DFT results

[MS2] alpha-SnSe, sheet, 1 monolayer: ionization energy = 4.5 eV; vs experiment: SnSe (orthorhombic (GeS-type, Pnma)): ionisation energy = 4.92 eV ((100) face, XPS secondary cut-off)
[DFT-LDA] CsScCdCl6 (P312), (11-20) surface, 10.0 Å film: ionization energy = 7.4 eV
[sX-LDA] trigonal In₂Al₂P₃As (11-20) (P3m1, No. 156), film 6.1 angstroms in thickness: ionization energy = 5.9 eV
[r²SCAN] tetragonal Sr₄SbTe₂Cl (100) (I4/mmm, No. 139), film 9.8 angstroms in thickness: ionization energy = 3.7 eV
[r2SCAN+D3(BJ)] monoclinic Pt₄S₂Se₃Te₃ (Cm, No. 8), sheet, 1 monolayer (remark: doubtful): ionization energy = 4.4 eV
[N12-SX] CaPS3, Se substituting for P in a sheet, 1 in 6 (remark: doubtful: the cell's symmetry or starting geometry may have kept it from a lower structure): ionization energy = 6.3 eV
[HISS] β-SrCN₂ (10-10), film 3.4 angstroms in thickness: ionization energy = 4.9 eV
[rev-vdW-DF2] Pt₃SeS₅, Sb incorporated on the Pt sublattice (SbPt) (next to 6 S) in a sheet, 1-in-9 replacement (remark: doubtful): ionization energy = 4.8 eV
[r²SCAN] rhombohedral KNCO (11-20) (R3m, No. 160), film 12.5 angstroms in thickness: ionization energy = 5.8 eV
[LAK] W₂SnS₄Se₂, neutral vacancy on the W sublattice (VW) (next to 3 S and 3 Se) in a sheet, simulation box of 27 atoms (remark: doubtful): ionization energy = 5.6 eV
[r²SCAN] rhombohedral cadmium zinc sulfide Cd₄ZnS₅ (11-20) (R3m, No. 160), film 4.0 angstroms in thickness: ionization energy = 6.3 eV
[HSE] tetragonal potassium lithium sulfide KLiS (100) (P4/nmm, No. 129), film 17.1 angstroms in thickness: ionization energy = 4.7 eV
[HSEsol] tetragonal lithium silver molybdenum oxide LiAgMoO₄ (100) (I-4, No. 82), film 10.1 angstroms in thickness: ionization energy = 8.1 eV
[GGA-PBEsol] YHOSe (P21/m), (100) surface, 5.1 Å film: ionization energy = 5.4 eV
[HSE] MgHfO3 (R-3), (10-11) surface, 4.4 Å film: ionization energy = 6.5 eV
[HSE] In2GaAl2As5 (C2), (100) surface, 18.5 Å film: ionization energy = 5.0 eV